DFT results

DFT (PBEsol) predicts that Ga5AlAs5Sb in #156 (remark: doubtful) has a C44 of 30.43 GPa, a ν (Hill average) of 0.310 and an empirical-model Hv of 4.285 GPa.

vdW-DF gives the (0001) surface of alpha-quartz SiO2 in P3221 (5.5 Å film) a conduction band minimum below the vacuum level of 5.1 eV. As measured, SiO2 (amorphous) has an electron affinity of 0.9 eV (300 K, approximate).

PET-OMat-S (machine-learned potential) predicts that TiO2(B) in #12 has a cell volume per atom of 12 Å3/atom. In the lab, TiO2 (P42/mnm) shows a volume of 10.41 Å³/atom (diffraction).

DFT (LDA) gives a neutral vacant Sn site (Va_Sn) in SnSi3 in #156 (36-atom cell) (remark: doubtful) a total spin moment per cell of 0.393 μB and a largest atomic spin magnetic moment of 0.150 μB.

PBE+D3(BJ) predicts that ZrSnS2Se2 in Pm has a unit cell dimension a of 5.913 Å, a b of 3.696 Å, a c lattice constant of 6.538 Å, a ρ of 5.024 g/cm^3, a nearest-neighbor distance averaged over all atoms of 2.587 Å and a lattice angle β of the conventional cell of 92.06 °.

DFT (PBE) gives the BaPb(100) surface in #63 (7.9 Å film) a workfunction of 3.0 eV.

DFT (PBEsol) gives KMgAs in P63mc a unit cell dimension a of 4.470 Å, a c lattice constant of 11.23 Å, a ρ of 2.365 g/cm^3, a nearest-neighbor distance averaged over all atoms of 2.857 Å and a smallest interatomic separation of 2.596 Å.

DFT (PBE) predicts that the (10-11) surface of PdNi in R-3m (7.0 Å film) has a γ_surf of 1.5 J/m^2.

DFT (PBE) predicts that the Nb2AsP(010) surface in #44 (8.5 Å film) has a workfunction of 4.6 eV.

PBE+D3(BJ) gives the (001) surface of KSbS2 in C2/c (8.9 Å film) a computed Eg (direct) of 1.451 eV. As measured, bulk KSbS2 (C2/c) has a band gap of 1.67 eV (polycrystal, 300 K, database entry flagged as not calculated).

DFT (PBE) gives Tl3AsSe3 in #160 a cell volume per atom of 31 Å3/atom. Experiment gives Tl3AsSe3 (R3m) a volume of 28.50 Å³/atom (diffraction).

rigid-ion Morse (force field) predicts that α-PbO2-type SnO2 in #60 has a cell volume per atom of 12 Å3/atom. As measured, SnO2 (P42/mnm) has a volume of 11.91 Å³/atom (diffraction).

PET-MAD-S 1.6 (machine-learned potential) predicts that Ge3Sn3P5N3 in P-6 has a ΔEf of 0.4 eV atom⁻¹.

DFT (PBEsol) predicts that a Ge-on-In substitution (Ge_In) in InGaPAs in #156 (1 in 9) has a unit cell dimension a of 4.071 Å, a c lattice constant of 6.661 Å, an average nearest-neighbor distance at the 4-coordinate dopant site of 2.423 Å and a relative variation of the volume per atom of -0.458 %.

DFT (PBEsol) gives B2AsSb in #156 a cell volume per atom of 16 Å3/atom.

WC predicts that K2Zn6O7 in #136 (remark: doubtful: it includes the strain energy of another functional's geometry) has a ΔEf of -1.4 eV atom⁻¹.

DFT (PBE) predicts that the zinc-blende ZnTe(110) surface (4.4 Å film) has a conduction band minimum below the vacuum level of 3.1 eV. In experiments on ZnTe (zincblende, F-43m), the electron affinity is 3.53 eV (300 K).

SevenNet-l3i5 (machine-learned potential) predicts that the AuCu2Sn(100) surface in #40 (4.4 Å film) has a γ_surf of 0.7 J/m^2.

HSE06@PBE gives the (010) surface of demicheleite-(I) (BiSI) (4.2 Å film) an E_vac − E_VBM of 6.9 eV. In experiments on BiSI (Pnma), the ionisation energy is 6.1 eV (approximate, BiOI contamination on sample surface).

GLLB-SC gives TiSiO4 in #65 a computed Eg (direct) of 2.960 eV.

DFT (PBE) predicts that a neutral Zr-on-Ti antisite (Zr_Ti) (site 1 of 2) in HfZrTi2O8 in #6 (24-atom cell, from the pure elements) has an E_form of -0.7 eV.

SCAN gives the B2 ScRh(110) surface in #221 (9.0 Å film) (remark: doubtful: it includes the strain energy of another functional's geometry) a γ_surf of 1.8 J/m^2.

DFT (PBE) predicts that the Cu3Al4(100) surface in #12 (8.8 Å film) (remark: doubtful) has a DOS near EF (about ±0.2 eV) of 0.394 states/eV per atom.

DFT (PBEsol) predicts that ZrGeSi4N8 in #12 has an average distance from Ge to its 6 nearest neighbors of 2.007 Å and an average distance from Zr to its 6 nearest neighbors of 2.101 Å.